V2MgSe4 in #12 was studied in r²SCAN (remark: doubtful: a missing or small moment may come from starting with too little spin, or none; without LO-TO splitting), where its highest phonon wavenumber at q = 0 (without LO–TO splitting) equals 356 cm⁻¹.

CoMn8 in I4/mmm (on the lattice of CoNi8) was studied in PBEsol (remark: without LO-TO splitting), where its highest phonon wavenumber at q = 0 (without LO–TO splitting) equals 271 cm⁻¹.

Within HSE06, SiC (carborundum) in #156 (+3% strain applied along the [11-20] axis) (remark: without LO-TO splitting) is found to have a highest phonon wavenumber at q = 0 (without LO–TO splitting) of 948 cm⁻¹. Experiment gives unstrained SiC (3-layer polytype, F-43m) a highest zone-centre phonon of 795 cm⁻¹ (Raman).

Within r²SCAN+D3(BJ), SbSeCl in #12 ((100) biaxial strain, ε = +2%) (remark: without LO-TO splitting) is found to have a highest phonon wavenumber at q = 0 (without LO–TO splitting) of 229 cm⁻¹.

Within LDA, Zn2YGe in #123 (remark: without LO-TO splitting) is found to have a highest phonon wavenumber at q = 0 (without LO–TO splitting) of 242 cm⁻¹.

GaAuZr2 in #139 was studied in PET-OMat-S (machine-learned potential) (remark: without LO-TO splitting), where its highest phonon wavenumber at q = 0 (without LO–TO splitting) equals 206 cm⁻¹.

Within PBEsol, Ba2NF in R-3m (+2.4% biaxial strain in the (0001) plane, other dimensions held) (remark: without LO-TO splitting) is found to have a highest phonon wavenumber at q = 0 (without LO–TO splitting) of 364 cm⁻¹.

Within optPBE-vdW, Si2STeSe2 in #8 (remark: without LO-TO splitting) is found to have a highest phonon wavenumber at q = 0 (without LO–TO splitting) of 515 cm⁻¹.

Hg6SeTe5 in #156 was studied in r²SCAN (remark: without LO-TO splitting), where its highest phonon wavenumber at q = 0 (without LO–TO splitting) equals 158 cm⁻¹.

Within r²SCAN, TaCrIr10 in C2/m (remark: without LO-TO splitting) is found to have a highest phonon wavenumber at q = 0 (without LO–TO splitting) of 238 cm⁻¹.

Within PET-OMAD-S (machine-learned potential), AlMo2TiN4 in #156 (remark: without LO-TO splitting) is found to have a highest phonon wavenumber at q = 0 (without LO–TO splitting) of 791 cm⁻¹.

Cr2CSn in #194 (at the lattice parameters of V2CSn) was studied in SevenNet-0 (machine-learned potential) (remark: without LO-TO splitting), where its highest phonon wavenumber at q = 0 (without LO–TO splitting) equals 562 cm⁻¹.

Within r²SCAN, ordered PbGe0.25Sn0.75 in #35 (+3.6% strain applied along the [001] axis) (remark: without LO-TO splitting) is found to have a highest phonon wavenumber at q = 0 (without LO–TO splitting) of 187 cm⁻¹.

ZnHgCd4Te6 in #156 was studied in PBEsol (remark: without LO-TO splitting), where its highest phonon wavenumber at q = 0 (without LO–TO splitting) equals 181 cm⁻¹.

Within LDA, PbAlRe in #107 (remark: without LO-TO splitting) is found to have a highest phonon wavenumber at q = 0 (without LO–TO splitting) of 323 cm⁻¹.

Within PBEsol, Sn2Si7C in #160 ((0001) biaxial strain, ε = -0.75%) (remark: without LO-TO splitting) is found to have a highest phonon wavenumber at q = 0 (without LO–TO splitting) of 714 cm⁻¹.

baddeleyite-type titanium(IV) oxide ((001) biaxial strain, ε = -1.5%) was studied in PET-MAD-S 1.6 (machine-learned potential) (remark: without LO-TO splitting), where its highest phonon wavenumber at q = 0 (without LO–TO splitting) equals 800 cm⁻¹. Experimentally, unstrained TiO2 (rutile, P42/mnm) has a highest zone-centre phonon of 826 cm⁻¹ (B2g, highest Raman-active mode).

Pt3PdZr4Ge4 in #215 was studied in PBEsol (remark: without LO-TO splitting), where its highest phonon wavenumber at q = 0 (without LO–TO splitting) equals 241 cm⁻¹.

Within r²SCAN, Pb4HgSSe4 in R3m (remark: without LO-TO splitting) is found to have a highest phonon wavenumber at q = 0 (without LO–TO splitting) of 224 cm⁻¹.

Within PBEsol, SrCuO2 in Cmcm (+1.2% shear strain between [010] and [001]) (remark: without LO-TO splitting) is found to have a highest phonon wavenumber at q = 0 (without LO–TO splitting) of 577 cm⁻¹. As measured, unstrained SrCuO2 (Cmcm) has a highest zone-centre phonon of 580 cm⁻¹ (single crystal, polarized far-infrared reflectivity fit).

Within r²SCAN, CuCaTeF in #129 ((001) biaxial strain, ε = +0.75%) (remark: without LO-TO splitting) is found to have a highest phonon wavenumber at q = 0 (without LO–TO splitting) of 283 cm⁻¹.

RbNaMg2Bi2 in P4mm was studied in SG4 (remark: without LO-TO splitting), where its highest phonon wavenumber at q = 0 (without LO–TO splitting) equals 252 cm⁻¹.

SnCdGeO4 in #26 was studied in MACE-MPA-0 (machine-learned potential) (remark: doubtful: it relaxed to a cell whose proportions differ from the given one's by over 8%; without LO-TO splitting), where its highest phonon wavenumber at q = 0 (without LO–TO splitting) equals 576 cm⁻¹.

Within PBEsol, ZnYPO in #166 (shear strain of +4.5% between the [1-100] and [11-20] directions) (remark: without LO-TO splitting) is found to have a highest phonon wavenumber at q = 0 (without LO–TO splitting) of 459 cm⁻¹.